Compound & Symmetry & System & Functional & Remark & Highest Γ-point phonon frequency [cm^-1] & experimental value \\
\hline
GaAlP2 & P3m1, trigonal & - & GFN1-xTB (tight binding) & without LO-TO splitting & 370 & - \\
SnGeCO & P3m1, trigonal & - & SevenNet-0 (machine-learned potential) & without LO-TO splitting & 515 & - \\
MnSe & P6_3/mmc, hexagonal & uniaxially strained by +1% along [0001] & DFT (r2SCAN) & without LO-TO splitting & 216 & - \\
HfZrNb2O8 & Pmm2, orthorhombic & - & SevenNet-l3i5 (machine-learned potential) & without LO-TO splitting & 608 & - \\
W2MoO9 & P-3m1, trigonal & - & SevenNet-l3i5 (machine-learned potential) & without LO-TO splitting & 994 & - \\
CuCo3 & P4/mmm, tetragonal & - & DFT (PBEsol) & without LO-TO splitting & 268 & - \\
K2S & Fm-3m & - & PBE+D3(BJ) & without LO-TO splitting & 173 & - \\
ε-FeSi & P213 & - & DFT (PBEsol) & without LO-TO splitting & 479 & highest zone-centre phonon 436 cm⁻¹ (cubic B20, Raman scattering) \\